Within ΔSCF r²SCAN with transition dipole from the orbitals, a neutral OV defect in 3C-SiC strained by (+1.8%, +1.8%, 0%) is found to have a spontaneous emission lifetime of 38.1 ns. Within HSE06, Ra5Sc4O11 [Cc] is found to have a calculated band gap of 3.24 eV. Dy6Ni16Ge7 [Fm-3m] was studied in r2SCAN, where its formation energy per atom equals -0.57 eV atom⁻¹. LaAlF6 [C2/m] was studied in r²SCAN+rVV10, where its formation energy per atom equals -4.09 eV atom⁻¹. Within HSE06, LuGaGeO5 [Pbam, orthorhombic] is found to have a calculated band gap of 5.13 eV. NaLa [P-3m1, trigonal] was studied in r2SCAN, where its atomic volume equals 37.4 A^3/atom. YLF (YLF) was studied in r²SCAN+rVV10, where its EST (hole) equals 1.80 eV, its energy of the self-trapped hole level above the valence band maximum equals 4.22 eV and its activation energy for hole hopping equals 0.00 eV. Within r2SCAN, Y6Cu16Al7 [Fm-3m] is found to have a formation energy per atom of -0.40 eV atom⁻¹. Within vdW-DF3-opt2, CsRbF [P-3m1, trigonal] is found to have a density of 3.12 g/cc, an energy above the lowest-energy combination of other phases of 97 meV atom⁻¹ and a D(EF) of 0.37 per eV per atom. cesium dithionate [P63mc, hexagonal] was studied in r2SCAN, where its calculated band gap equals 6.12 eV. Within r²SCAN+D4, antimony oxychloride [P4/nmm, tetragonal] is found to have a net spin moment of 0.00 μ_B/atom. MnBrCl [C2/m, monoclinic] was studied in r²SCAN+rVV10, where its density equals 3.83 g/cc, its energy above the lowest-energy combination of other phases equals 3 meV atom⁻¹ and its cohesive energy of the solid equals 3.53 eV atom⁻¹. Within r²SCAN+rVV10, a ZnGa2Sn2S8(001) slab [P-4, tetragonal] is found to have a surface energy γ of 0.13 J m-2. Within PBE, a TlNi2S2(001) slab [I4/mmm, tetragonal] (treated as non-magnetic) is found to have a WF of 3.14 eV. Mg2Cu3Ga [R-3m] was studied in r2SCAN, where its formation energy per atom equals -0.23 eV atom⁻¹. a BaZrRh5As2(001) slab [P4/mmm, tetragonal] was studied in PBE, where its surface energy γ equals 0.58 J m-2. Within VASP (PBEsol, Makov-Payne), 4-fold coordinated vacancy with a neighboring Sr atom in HfO2 at a relative chemical potential Δμ(O) of −2 eV is found to have a defect correlation energy U of 0.552 eV. Nb-doped WS2 (10^20.4 cm⁻³) grown at 700 °C with an anion share of 0.85 was studied in VASP (PBEsol) (remark: an upper limit), where its compensating charge density (log10 of the value in cm⁻³) equals 12. Within our DFT code (PBEsol), α-quartz SiO2 with 2 extra B and 3 extra O (charge state −2, configuration 186583) is found to have a ΔE vs. initial structure of -1.36 eV. LuSc3N4 [R-3m, rhombohedral] was studied in HSE06, where its calculated direct band gap equals 1.85 eV. Within r2SCAN, V2CrB6 [P6/mmm, hexagonal] (remark: the magnetic order is undecided) is found to have a net spin moment of 0.17 μ_B/atom. UAsTe [P4/nmm, tetragonal] was studied in r2SCAN, where its atomic volume equals 26.2 A^3/atom. Measurements on UAsTe (P4/nmm) find a volume of 25.36 Å³/atom (diffraction). Within VASP (PBE, half hole), the Si(NH)–Si dimer bearing H3CO on the left and CH3 on the right (+1% applied strain) is found to have a Si 2p XPS shift of the right-hand atom of 0.11 eV. CsCl-type IrGa was studied in r2SCAN, where its shear modulus of elasticity equals 69 GPa and its elastic modulus equals 190 GPa. Within r2SCAN, Ac2BiTe [Fd-3m] is found to have a density of 8.32 g/cc, an energy above the lowest-energy combination of other phases of -2 meV atom⁻¹, a cohesive energy of the solid of 4.46 eV atom⁻¹ and a D(EF) of 0.42 per eV per atom. Within a learned potential, on slabs that it relaxed and DFT didn't, neodymium oxytelluride [I4/mmm, tetragonal] is found to have a Wulff-averaged surface energy from slabs optimized by a machine learning interatomic potential without DFT relaxation of 0.90 J m-2, a Wulff area fraction of the main facet family from slabs relaxed with a machine-learning potential but not with DFT of 72 %, an equilibrium morphology flatness from MLFF-optimised slabs without DFT re-optimisation of 1.38, an elongation of the equilibrium crystal shape from slabs relaxed with a machine-learned potential rather than DFT of 1 and a sphericity of the equilibrium crystal shape from slabs relaxed with a machine-learning potential rather than DFT of 0.89. BaAu [Fm-3m] was studied in PBE, where its net spin moment equals 0.00 μ_B/atom. Within our DFT code (PBEsol), Ge: germanium with 1 O, 2 P and 1 H added, and 2 Ge removed, in charge state +1, structure 9363b9 is found to have a ΔE vs. initial structure of 0.24 eV. Within r2SCAN, Cd4OF6 [P-43m, cubic] is found to have a net spin moment of 0.00 μ_B/atom. Al2Si2O5(OH)4 [P1] was studied in r²SCAN+rVV10, where its formation energy per atom equals -2.46 eV atom⁻¹. In experiments on Al2Si2O5(OH)4 (P1), the formation enthalpy is -2.4985 eV/atom (kaolinite, 298 K). Within the study of doping limits (r²SCAN+rVV10, against HSE06's band edges), ZrSnS3 [Pnma] is found to have a p-type doping limit above the VBM of 0.13 eV and an n-type pinning energy below the CBM of -0.19 eV. a LaCoGe(001) slab [P4/nmm, tetragonal] was studied in RPBE, where its ΔE_H (RPBE) equals 0.06 eV, its ΔE_N (RPBE) equals 0.12 eV and its difference in energy of adsorption (H minus N) at the GGA-RPBE level equals -0.06 eV.